DFT results

SCAN gives bismuthinite (Bi2S3) (Pnma) (remark: without LO-TO splitting) a highest zone-center phonon of 299 cm⁻¹.
r2SCAN+D4 predicts that galena (PbS) (Fm3̄m, no. 225) (remark: without LO-TO splitting) has a highest zone-center phonon of 52 cm⁻¹. In experiments on it, the highest zone-centre phonon is 65.04 cm⁻¹ (300 K, zone-centre TO phonon).
B3LYP predicts that CsCl-type TlBr (remark: negative for an imaginary frequency, so the structure is unstable in this method; without LO-TO splitting) has a highest zone-center phonon of -22 cm⁻¹. As measured, TlBr (Pm-3m) has a zone-centre TO phonon of 43 cm⁻¹ (table mostly at 300 K).
HSE06+D3 gives rock-salt LaS (Fm3̄m, no. 225) (remark: without LO-TO splitting) a highest zone-center phonon of 286 cm⁻¹.
DFT (PBEsol) gives cubic BaZrO3 (Pm-3m) (remark: without LO-TO splitting) a highest zone-center phonon of 502 cm⁻¹. Experimentally, it has a highest zone-centre phonon of 516 cm⁻¹ (cubic perovskite, single crystal, infrared reflectivity with Kramers-Kronig analysis).
DFT (r2SCAN) predicts that wolframite-type MgWO4 (P2/c) (remark: without LO-TO splitting) has a highest zone-center phonon of 921 cm⁻¹. In the lab, MgWO4 (P2/c) shows a highest zone-centre phonon of 916.8 cm⁻¹ (wolframite, 298 K, highest Raman-active mode, Ag; infrared modes not listed, Raman spectroscopy).
DFT (r2SCAN) predicts that B1 RbF (remark: without LO-TO splitting) has a highest zone-center phonon of 157 cm⁻¹. When it is measured, the highest zone-centre phonon is 156 cm⁻¹ (far-infrared reflection).
PET-MAD, harmonic, on a structure that the potential relaxed and DFT didn't gives scheelite-type SrMoO4 (I41/a) (remark: without LO-TO splitting) a highest zone-center phonon of 864 cm⁻¹. As measured, it has a highest zone-centre phonon of 887 cm⁻¹ (powder, Raman).